formula & symmetry & case & experimental value & theory & remark & calculated E$_{gap}$ [eV] \\
\hline
rock-salt ZrC & - & under uniaxial strain of +2% in the [111] direction, other dimensions fixed & - & DFT-LDA & - & 0.00 \\
SnGe$_{2}$C$_{2}$ & Imm2 & - & - & DFT (r2SCAN) & - & 0.00 \\
Ba$_{4}$H$_{4}$At$_{3}$I & I4mm & - & - & DD-r2SCANH & - & 4.38 \\
MnCN$_{2}$ & P-6m2 & using the FeCN$_{2}$ cell parameters & unstrained MnCN2 (R-3m): band gap = 3.4 eV (powder, 295 K, N K-edge X-ray emission and absorption) & hybrid DFT (HSE06) & doubtful & 1.61 \\
intermetallic FePt$_{2}$Hg & P4/mmm & using the FePt$_{2}$Zn cell parameters & - & PBEsol+DMFT & - & 0.00 \\
Ir2AuZn3 & Cmmm & - & - & DFT (r2SCAN) & - & 0.00 \\
SnSiC & P-3m1 & - & - & hybrid DFT (HSE06) & doubtful & 0.35 \\
ordered SnPbSTe$_{0.5}$Se$_{0.5}$ & Pm & [100] axis strained uniaxially by +2.4% & - & DFT-LDA & - & 0.42 \\
ZrNbAs$_{2}$ (zirconium niobium arsenide) & P6$_{3}$mc & - & - & DFT (r2SCAN) & - & 0.00 \\
TaCr2 & Fd-3m & +1% uniaxial strain along [111] & - & rev-vdW-DF2 & - & 0.00 \\
Re2FeAl & Pmmm & - & - & optB88-vdW & - & 0.00 \\
Pd10ZnHg & C2/m & - & - & hybrid DFT (HSE06) & - & 0.00 \\